formula & space group & functional & formation energy per atom [eV atom⁻¹] & experiment \\
\hline
Ba₂MgZn₃Bi₄ & P4̄m2, tetragonal & DFT (PBE) & -0.43 & - \\
AuAsF₈ & P1̄, triclinic & r²SCAN+D4 & -1.79 & - \\
TiPd & Cmcm & r2SCAN meta-GGA & -0.53 & - \\
Cr₂TaWO₈ & Imm2, orthorhombic & r2SCAN meta-GGA & -2.55 & - \\
Fe₃Si₂ & C2/m, monoclinic & r2SCAN meta-GGA & -0.23 & - \\
uranium nitride bromide & Cmme, orthorhombic & r²SCAN+rVV10 & -1.84 & - \\
KFe₂Te₂ & Cmmm, orthorhombic & r2SCAN meta-GGA & -0.46 & - \\
RhIn₂ & P4/mmm, tetragonal & r2SCAN meta-GGA & -0.42 & - \\
ErIr₄B₄ & P4₂/nmc, tetragonal & DFT (PBE) & -0.50 & - \\
Zr₂Cu & P6₃/mmc, hexagonal & r2SCAN meta-GGA & 0.01 & Zr2Cu (I4/mmm): formation enthalpy -33 kJ/mol (by calorimetry) \\
Rb2UF6 & Cmcm & r2SCAN meta-GGA & -3.65 & - \\
ZrMnIr₂ & P4/mmm, tetragonal & r2SCAN meta-GGA & -0.78 & - \\